According to PET-OMAD-S (machine-learned potential), Mg₄GeSe₂S₃ (Cm, #8) has a bulk modulus of 68 GPa.
According to PET-OMat-S (machine-learned potential), Na2CdZnP2 (P-6m2) has a formation energy of -0.3 eV/atom.
According to r²SCAN, YCoSi₂ (Cmcm, #63) has a density of states within about 0.2 eV of the Fermi level of 0.430 states/eV per atom.
Measurements on unstrained Pd (Fm-3m) find a plasma energy of 6.5 eV (crystalline, Drude fit). At the PBEsol level, Pd (uniaxial strain ∥ [110]: +2.4%) shows a density of states within about 0.2 eV of the Fermi level of 2.177 states/eV per atom, a mean Fermi velocity of 2.996 10⁵ m/s, a Drude plasma energy (mean over directions) of 7.494 eV, a resistivity times mean free path, ρλ (mean over directions) of 4.027 10⁻¹⁶ Ω m², an energy relative to the unstrained cell of 3.338 meV/atom and a uniaxial stress, positive in tension of 2.722 GPa.
According to PBEsol, Cd₃STe₂ (P3m1, #156) has a lowest optical phonon at the zone centre (negative if imaginary) of 25.07 cm⁻¹, a mean lattice thermal conductivity at 300 K of 3.612 W/(m K), a lattice thermal conductivity across the c axis at 300 K of 3.604 W/(m K), a lattice thermal conductivity along the c axis at 300 K of 3.627 W/(m K) and a mean lattice thermal conductivity at 300 K with a single isotope of each element of 3.656 W/(m K).
According to PBEsol, BaIn₅ (P6/mmm, #191) has a bulk modulus of 37 GPa.
Experimentally, unstrained BaHfN2 (P4/nmm) has a band gap of 2.17 eV (polycrystal, optical absorption edge). According to RS-DDH, BaHfN2 (I-42d) (on the lattice of BaTiN2) has a calculated band gap of 3.4 eV.
According to RPA@r2SCAN, MgTaN2 (R-3m) (remark: doubtful: it includes the strain energy of another functional's geometry) has a formation energy of -1.2 eV/atom.
According to PBEsol, LiAgAl₂ (P4/mmm, #123) (remark: doubtful: the cell is unstable against strain in DFT) has an elastic constant C11 of 59.47 GPa, an elastic constant C12 of 86.60 GPa, an elastic constant C13 of 57.41 GPa, an elastic constant C33 of 92.81 GPa and an elastic constant C44 of 46.21 GPa.
At the PBEsol level, Pd₃AuSn₂ (P3̄m1, #164) shows a resistivity times mean free path, ρλ (along c) of 16.71 10⁻¹⁶ Ω m².
According to LDA, W₂N (P6₃/mmc, #194) (+4.5% isotropic strain within the (101̄0) plane) has a calculated band gap of 0.0 eV.
According to HSE12s, ScAlRu₂ (Fm3̄m, #225) has a density of states within about 0.4 eV of the Fermi level of 0.652 states/eV per atom.
Experiment gives Ir (Fm-3m) a product of resistivity and mean free path of 3.8 10⁻¹⁶ Ω m² (film, 295 K, by Fuchs' model, Fuchs-Sondheimer fit of resistivity against thickness). According to vdW-DF2, fcc Ir (Fm-3m) (+0.8% biaxial strain in the (111) plane) has a density of states within about 0.2 eV of the Fermi level of 1.184 states/eV per atom, a mean Fermi velocity of 6.482 10⁵ m/s, a Drude plasma energy (mean over directions) of 9.495 eV, a Drude plasma energy (in the basal plane) of 9.510 eV, a Drude plasma energy (along c) of 9.465 eV and a resistivity times mean free path, ρλ (mean over directions) of 3.946 10⁻¹⁶ Ω m².
According to r²SCAN, RuRh₄Al₅ (P4/mmm, #123) (remark: without LO-TO splitting) has a highest zone-center phonon frequency of 414 cm-1.
At the r²SCAN level, ZrPd2O6 (P-31m) (+1% uniaxial strain along [1-100]) shows a calculated band gap of 1.5 eV.
At the r2SCAN-L level, YNbAl₄ (F4̄3m, #216) shows a formation energy of -0.4 eV/atom.